1. CdLa2MnO6 [R-3]: HISS largest atomic spin magnetic moment 2.793 μB
2. Ba2LaRuO6 [R-3]: WC largest atomic spin magnetic moment 1.966 μB [expt.: Ba2LaRuO6 (P-1): ordered moment = 1.96 μB (powder, for Ru, neutron diffraction)]
3. KU2Te6 [Immm]: HSE06 largest atomic spin magnetic moment 2.048 μB
4. Rb2CuCrCl6 [P-3m1], parallel spins: mBEEF largest atomic spin magnetic moment 2.985 μB
5. NiAg2Mn2O6 [R3], under 2 GPa pressure: rMS-RPBEl largest atomic spin magnetic moment 2.762 μB
6. CsOsBr6 [R-3m], at 1 GPa: PBEsol largest atomic spin magnetic moment 1.794 μB
7. O [P42/mnm]: LDA largest atomic spin magnetic moment 0.554 μB
8. PuSbTe [P4/nmm]: HSE03 largest atomic spin magnetic moment 4.981 μB
9. CsCrSb2S7 [C2], spins 120° spiral: r2SCAN largest atomic spin magnetic moment 2.763 μB, E − E(FM start) 0.219 meV per Cr atom
10. Co4VGe [Pmc21]: WC (remark: doubtful: the cells may differ in a second way, such as a distortion that only some of them made, so their differences needn't come from the stated change) largest atomic spin magnetic moment 0.540 μB
11. alpha-NiMoO4, +0.8% (100) biaxial strain: v2-sregTM largest atomic spin magnetic moment 1.624 μB [expt.: unstrained NiMoO4 (C2/m): ordered moment = 1.62 μB (for Ni, 1.5 K, neutron powder diffraction)]
12. VGeO4 [I-4]: optB86b-vdW largest atomic spin magnetic moment 0.903 μB
13. Mg2MoInO6 [R3], +2% (0001) biaxial strain: MS1 largest atomic spin magnetic moment 0.857 μB, strain-induced change in total energy 8.196 meV/atom, mean in-plane stress σ_∥ (positive = tensile) 6.130 GPa
14. Ba2FeTaO6 [P4/mmm], +1.6% (001) biaxial strain: HSE06 (remark: not the ground state) largest atomic spin magnetic moment 4.241 μB
15. VPtS3Se [Pm], lattice fixed to that of SnPtS3Se: HSE06 largest atomic spin magnetic moment 1.742 μB
16. Mn3Cu3Se8 [R-3m], spins parallel: WC largest atomic spin magnetic moment 3.149 μB